WPtNi in Imm2, +3.6% shear strain between [001] and [100] | GGA-PBEsol | average DOS within approximately ±0.2 eV of the Fermi level: 0.580 states/eV per atom | average electron speed at the Fermi level: 4.561 10⁵ m/s | strain energy: 4.514 meV per atom | σ_shear: 2.933 GPa
zirconium nitride bromide (ZrNBr), free-standing 2D crystal, under an in-plane biaxial strain of -2% | HSE06@PBE | calculated E_gap: 3.37 eV
Mg3FeTe4 in P-4m2, (110) in-plane biaxial strain of +3.6%, no out-of-plane cell relaxation | LDA | net spin moment: 0.00 μB per atom
CuPt-ordered GaAlAs2, uniaxially strained by -2.25% along [0001], zero transverse strain | SevenNet-l3i5 (machine-learned potential) | lowest ω_opt(Γ) (< 0 if imaginary): 65.52 cm^-1
ZrTa2IrCo8 in Cm | GGA-PBE | average DOS within approximately ±0.4 eV of the Fermi level: 1.161 states/eV per atom
InS in P-6m2, +1.5% biaxial strain in the (0001) plane | PET-MAD-S 1.6+D3(BJ) (machine-learned potential) (remark: without LO-TO splitting) | maximum zone-center phonon frequency (no LO-TO splitting): 293 cm^-1 [experiment: unstrained InS (Pnnm): highest zone-centre phonon 317.6 cm⁻¹ (single crystal, 300 K, Raman scattering)]
Ca2VO3F in P4/nmm | PBE+U | highest spin moment of any atom: 1.810 Bohr magnetons
Pt3NiGeSi3 in Pm | MACE-MPA-0 (machine-learned potential) | cell volume per atom: 14.9 Å^3/atom
TiVO3 in R3c | GGA-PBE | net spin moment: 0.00 μB per atom
Sr2InVO6 in Fm-3m, sheared by +0.75% between the [110] and [001] axes | PW91 | calculated minimum direct band gap: 1.775 eV
InGa2Al2Sb5 in Imm2, under biaxial strain of +1% in the (100) plane | GGA-PBEsol | largest Sb–ligand distance in the first coordination shell: 2.804 angstrom | strain perpendicular to the (100) plane: -0.604 %
silver (Ag) | EAM (force field) | polycrystalline longitudinal elastic wave velocity vl: 3.708 km/s | transverse sound velocity vt of the polycrystalline aggregate: 1.689 km/s | Debye temperature from elastic constants: 220.0 K [experiment: longitudinal speed of sound 3.6 km/s (isotropic), transverse speed of sound 1690 m/s (fcc), Debye temperature 215 K (fcc)]
GeBi2S2Te2, free-standing 2D crystal, uniaxial strain of +3.2% in the sheet plane, transverse to the shortest primitive vector, no Poisson relaxation | GGA-PBEsol (remark: without LO-TO splitting) | maximum zone-center phonon frequency (no LO-TO splitting): 229 cm^-1
Y2Sc3InAs6 in Cm | PET-OMat-S (machine-learned potential) | shear modulus (VRH average): 39.07 GPa | VRH Young's modulus: 99.68 GPa
AgAl in P-6m2 | BLYP | resistivity–mean free path product in the basal plane: 10.48 10⁻¹⁶ Ω m² | c-axis resistivity–mean free path product: 11.99 10⁻¹⁶ Ω m²
MnSb2FeO6 in R3 | PW91 | average DOS within approximately ±0.2 eV of the Fermi level: 0.258 states/eV per atom | spin polarization ratio near the Fermi energy: -100 % | highest spin moment of any atom: 3.814 Bohr magnetons